First-principles data

At the HSE level, Cs2RbInI4 (P2/m) shows a lattice parameter a of 9.208 angstrom, a unit-cell edge length b of 5.321 angstrom and a c-axis lattice parameter of 9.231 angstrom.
At the MACE-MPA-0 (machine-learned potential) level, tetragonal CoAgAl (I4mm) shows an atomic volume of 14.1 Å^3/atom.
According to optB88-vdW, neutral Te on the Se site in monoclinic LaAgSeTe (P21/c) (relative to the pure elements, supercell of 32 atoms) (remark: doubtful: it includes the strain energy of another functional's geometry) has a defect formation enthalpy ΔHf of 1.01 eV.
According to r²SCAN, a (110) slab of Cd2ZnSe3 (film thickness ca. 8 Å, Miller–Bravais indices {21-30} in the underlying hexagonal lattice) has a VBM depth below vacuum of 6.06 eV.
According to LDA, SnGe8Si3 (Pm) has a theoretical electronic gap between occupied and empty levels of 0.030 eV.
At the LDA level, the (100) surface of GaAs (P42/mnm) (6.9 Å film) shows a VBM depth below vacuum of 5.16 eV. Experiment gives GaAs (F-43m) an ionisation energy of 5.34 eV (single crystal, (100) face, c(4x4) reconstruction).
According to rev-vdW-DF2, cubic Cr3As (Pm-3n) has an average DOS within approximately ±0.4 eV of the Fermi level of 0.904 states/eV per atom.
According to LDA, a neutral missing Hg atom in tetragonal Cd2HgZnS4 (I-4) (relative to the pure elements, supercell of 32 atoms) (remark: doubtful: it includes the strain energy of another functional's geometry) has a defect formation enthalpy ΔHf of 3.30 eV.
According to HSE, a neutral missing Te atom (3-fold site) in monoclinic Rb2Te5 (C2/m) (supercell size: 28 atoms, chemical potential limit: Rb-rich) (remark: doubtful: it includes the strain energy of another functional's geometry) has a defect formation enthalpy ΔHf of -0.24 eV.
At the MACE-MPA-0 (machine-learned potential) level, Ba2Rh2Zn (R-3m) shows a G_Hill of 10.65 GPa, an E_VRH of 27.65 GPa, an elastic tensor component C11 of 86.12 GPa, an elastic tensor component C12 of 31.98 GPa, an elastic tensor component C13 of -0.72 GPa and an elastic tensor component C33 of 24.61 GPa.
At the GGA-PBEsol level, tetragonal TiNb2Mo5 (I4/mmm) shows an E_form of -0.11 eV/atom.
According to r²SCAN, monoclinic CsRbAg6Te3S (Cm) has a G_Hill of 6.98 GPa, an E_VRH of 17.70 GPa, a ΔE_mix vs. C2/m CsRbAg6Te4 and C2/m CsRbAg6S4 of 1.582 meV per atom, a ν (Hill average) of 0.268, a longitudinal sound velocity vl (polycrystalline) of 2.113 km/s and a shear sound speed (polycrystalline) of 1.190 km/s.
At the LDA level, monoclinic ZrTiSe2Te2 (Pm) shows an average DOS within approximately ±0.4 eV of the Fermi level of 0.413 states/eV per atom.
At the r²SCAN level, Cr substituting for Cu (next to 4 Al and 4 Cu) in beta1-Cu3Al (Fm-3m) (1 in 24) shows an energy of substitution of 0.85 eV.
According to PET-MAD-S 1.6 (machine-learned potential), orthorhombic NbV3Rh4In2 (Amm2) has an E_form of -0.43 eV/atom.
At the GGA-PBEsol level, Sc8Sn3GeSe4 (R-3m) shows an atomic volume of 21.6 Å^3/atom.
At the r2SCAN+SOC level, cubic NiHg4 (Im-3m) shows an average DOS within approximately ±0.4 eV of the Fermi level of 0.270 states/eV per atom.
According to r²SCAN, the (101) face of tetragonal Tl2MnCl2Br4 (I4/mmm) (11.4 Å slab) has a net magnetic moment μ of 0.33 μB/atom.
According to sX-LDA, tetragonal MnN (I4/mmm) has a maximum atom-resolved spin moment of 4.173 μ_B. Experimentally, MnN (theta-MnN, tetragonally distorted NaCl type, I4/mmm) has an ordered moment of 3.3 μB (for Mn, 300 K, neutron powder diffraction).
At the GGA-PBEsol level, a (10-10) slab of Ba2LaAg6 (film thickness ca. 7 Å, Miller–Bravais indices {11-20} in the underlying hexagonal lattice) (remark: doubtful) shows an average DOS within approximately ±0.2 eV of the Fermi level of 0.704 states/eV per atom.
At the SOGGA level, the (010) face of monoclinic V9W (P21/m) (6.3 Å slab) shows an average DOS within approximately ±0.2 eV of the Fermi level of 1.533 states/eV per atom.
According to AM05, a Sr atom occupying a Ti lattice site in half-Heusler TiPtGe (F-43m) (substituted fraction x = 1/8) (remark: doubtful: it includes the strain energy of another functional's geometry) has an energy of substitution of 2.86 eV.
At the rev-vdW-DF2 level, monoclinic Nb2Sn2Te5SSe2 (Cm) (remark: doubtful: it includes the strain energy of another functional's geometry) shows an E_form of -0.35 eV/atom.
At the TASK level, the (100) face of tetragonal BaScP (P4/nmm) (10.5 Å slab) shows a theoretical Eg of 0.00 eV.
According to r²SCAN, tetragonal PdAl4Si (I41/amd) has a lattice parameter a of 5.949 angstrom and a c-axis lattice parameter of 11.78 angstrom.
According to optB88-vdW, a neutral missing Rh atom (next to 3 Ga and 5 Sc) in trigonal Sc2Rh3Ga (P-3m1) (36-atom supercell) has an average DOS within approximately ±0.4 eV of the Fermi level of 0.374 states/eV per atom.
According to TM, In substituting for Zn in La5Zn2Sn (I4/mcm) (1 in 8) (remark: doubtful: it includes the strain energy of another functional's geometry) has an energy of substitution of -0.65 eV.
At the LDA level, rhombohedral Ti3Al2 (R-3m) shows an average DOS within approximately ±0.4 eV of the Fermi level of 1.010 states/eV per atom, a spin polarisation near the Fermi level of -0.12 % and a maximum atom-resolved spin moment of 0.434 μ_B.
At the HSE12 level, Sn3Ge3Si (Cm) shows an average DOS within approximately ±0.4 eV of the Fermi level of 0.017 states/eV per atom.
According to GGA-PBEsol, Ti substituting for V in VIr2Co (P4/mmm) (1 in 8) has an energy of substitution of -0.89 eV.
At the SevenNet-0 (machine-learned potential) level, tetragonal La2Zn2AsSbO2 (P4mm) shows an elastic tensor component C44 of 20.03 GPa and a ν (Hill average) of 0.319.
At the r2SCAN+rVV10 level, orthorhombic Cd25Fe2S27 (Imm2) (two dopants in close proximity) (remark: doubtful: it includes the strain energy of another functional's geometry) shows an E(pair) − E(isolated defects) of -0.234 eV.